DFT results

Q: What does r2SCAN+rVV10 give for Ga₂Mn₂Pt (#65)?
A: The volume is 14.5 Å³ per atom.

Task: estimate the r2SCAN result for Rh₂SnV (#225).
Answer: formation energy per atom -0.44 eV atom⁻¹

Q: What does PBE give for Ti2AsTe2 (R-3m)?
A: The calculated electronic band gap is 0.00 eV.

Q: What does r2SCAN give for Mn₂NaSbTe (#99)?
A: The formation energy per atom is -0.56 eV atom⁻¹.

Task: estimate the HSE06 result for NOP (#9).
Answer: calculated E_g (direct) 6.92 eV

Task: estimate the r2SCAN result for Ac₂MgO₆Pb (#14).
Answer: density ρ 9.08 g cm⁻³, signed distance to the hull of all other phases (positive above) -6 meV atom⁻¹ and cohesive energy 5.63 eV atom⁻¹

Q: What does PBE give for MgMoO₄ (#44)?
A: The density ρ is 1.68 g cm⁻³, the signed distance to the hull of all other phases (positive above) is 33 meV atom⁻¹ and the cohesive energy is 5.67 eV atom⁻¹.

Q: What does r2SCAN+rVV10 give for rhombohedral Cl₃Cr?
A: The density ρ is 2.98 g cm⁻³, the signed distance to the hull of all other phases (positive above) is -302 meV atom⁻¹ and the cohesive energy is 3.51 eV atom⁻¹.
Measurements on Cl3Cr (hexagonal) find a density of 2.87 g/cm³ (298 K). Measurements on Cl3Cr (phase not stated) find a cohesive energy of 3.19 eV per atom (heats of formation).

Q: What does HSE06 give for Cl₂Se₂Ta (#12)?
A: The calculated E_g (direct) is 1.27 eV.

Task: estimate the r2SCAN result for SiTa₂ (#129).
Answer: volume 16.4 Å³ per atom

Q: What does r2SCAN+rVV10 give for SrBiO2Cl (P21/m)?
A: The calculated electronic band gap is 3.97 eV.
As measured, SrBiO2Cl (Cmcm) has a band gap of 3.5 eV (powder).

Q: What does r2SCAN give for GdWRu4Si3 (P4/nmm)?
A: The volume is 15.3 Å³ per atom.

Q: What does PBE give for Cl₆Li₂Mn (#136)?
A: The density ρ is 2.44 g cm⁻³, the signed distance to the hull of all other phases (positive above) is 44 meV atom⁻¹ and the cohesive energy is 3.02 eV atom⁻¹.

Q: What does r2SCAN+U give for GeMnO₄ (#109)?
A: The formation energy per atom is -1.88 eV atom⁻¹.

Task: estimate the HSE06 result for Zn4BeTe5 (I-4).
Answer: calculated electronic band gap 2.72 eV

Q: What does r2SCAN+U give for Sr2CoMnO6 (Fm-3m)?
A: The magnetization M is 0.71 μB per atom.